Computed values

Q: What does LAK give for osmium sesquisilicide [Pbcn]?
A: The volume is 14.1 Å³/atom.
In experiments on it, the volume is 13.74 Å³/atom (diffraction).

Q: What does r²SCANh give for kesterite CZGS?
A: The volume is 18.5 Å³/atom.

Task: estimate the rVV10 result for mercury(II) sulfate [Pmn2<sub>1</sub>].
Answer: volume 13.2 Å³/atom
As measured, it has a volume of 12.59 Å³/atom (diffraction).

Task: estimate the r²SCAN result for palmierite-type barium orthovanadate.
Answer: volume 15.9 Å³/atom
Experimentally, Ba3V2O8 (R-3m) has a volume of 15.79 Å³/atom (diffraction).

Task: estimate the revPBE+D3 result for orthorhombic chromium monoarsenide.
Answer: volume 14.4 Å³/atom
As measured, it has a volume of 15.57 Å³/atom (diffraction).

Task: estimate the B3LYP result for CsCl-type RhGd.
Answer: volume 21.5 Å³/atom
Experiment gives RhGd (Pm-3m) a volume of 20.27 Å³/atom (diffraction).

Q: What does r²SCAN-L give for Tl2Te3 [Cc]?
A: The volume is 37.0 Å³/atom.
As measured, it has a volume of 32.91 Å³/atom (diffraction).

Q: What does rev-vdW-DF2 give for roquesite (copper indium disulfide)?
A: The volume is 21.5 Å³/atom.
In experiments on it, the volume is 21.04 Å³/atom (diffraction).

Task: estimate the GGA-PBEsol result for Ni3Sn-type lanthanum trialuminide.
Answer: volume 21.7 Å³/atom

Task: estimate the B3LYP result for Nb3Ir [Pm-3n].
Answer: volume 17.5 Å³/atom
When Nb3Ir (Pm-3n) is measured, the volume is 16.92 Å³/atom (diffraction).

Q: What does r²SCAN+D4 give for ZnCr2O4 [Fd-3m]?
A: The volume is 10.2 Å³/atom.
Measurements on it find a volume of 10.32 Å³/atom (298 K, diffraction).

Task: estimate the r²SCAN0 result for ADA [I-42d].
Answer: volume 9.2 Å³/atom
As measured, it has a volume of 9.53 Å³/atom (diffraction).